{"formula": "zinc-blende cadmium telluride", "xc": "PET-MAD-S 1.6+D3(BJ) (machine-learned potential)", "volume [Å³ per atom]": 34.5, "experiment": "volume = 34.01 Å³/atom (diffraction)"}
{"formula": "Bi2Sb2Se3TeS2", "sg": "Pm", "xc": "PET-MAD-S 1.6+D3(BJ) (machine-learned potential)", "volume [Å³ per atom]": 28.0}
{"formula": "aluminum gallium phosphide AlGa3P4", "sg": "P-43m", "xc": "MS2", "volume [Å³ per atom]": 20.7}
{"formula": "intermetallic Fe4Mn3Pt", "sg": "P4/mmm", "xc": "PBE", "volume [Å³ per atom]": 12.1}
{"formula": "sodium silver chloride Na3Ag2Cl5", "sg": "R-3m", "xc": "PET-MAD-S 1.6 (machine-learned potential)", "volume [Å³ per atom]": 21.9}
{"formula": "In4Se3S", "sg": "Pmn2_1", "xc": "PBE+D3(BJ)", "volume [Å³ per atom]": 28.8}
{"formula": "SnSiO4", "sg": "I4_1/a", "xc": "SevenNet-0+D3(BJ) (machine-learned potential)", "volume [Å³ per atom]": 9.9}
{"formula": "barium manganese phosphide BaMn2P2", "sg": "I4/mmm", "xc": "PBEsol", "volume [Å³ per atom]": 17.9}